First-principles data

Q: What does MACE-MPA-0 (machine-learned potential) give for CrB-type nickel monoboride?
A: The average volume per atom is 7.9 A^3/atom.
In the lab, it shows a volume of 8.02 Å³/atom (diffraction).

Task: estimate the PBE result for Ta2WCN2 [Amm2].
Answer: average volume per atom 11.5 A^3/atom

Task: estimate the Stillinger-Weber (force field) result for Cd<sub>3</sub>Hg<sub>3</sub>S<sub>3</sub>TeSe<sub>2</sub> [P31m].
Answer: average volume per atom 27.2 A^3/atom

Task: estimate the rev-vdW-DF2 result for NbWSe<sub>4</sub> [Cm].
Answer: average volume per atom 21.0 A^3/atom

Task: estimate the PBE result for Bi<sub>3</sub>GaO<sub>6</sub> [R3].
Answer: average volume per atom 15.2 A^3/atom

Q: What does WC give for hexagonal close-packed lanthanum?
A: The average volume per atom is 34.7 A^3/atom.
Experimentally, La (Fm-3m) has a volume of 37.30 Å³/atom (diffraction).

Q: What does PBEsol give for Cu<sub>2</sub>InGaO<sub>4</sub> [P-3m1]?
A: The average volume per atom is 12.2 A^3/atom.

Q: What does LDA give for Sr<sub>2</sub>CaF<sub>6</sub> [P-3m1]?
A: The average volume per atom is 14.3 A^3/atom.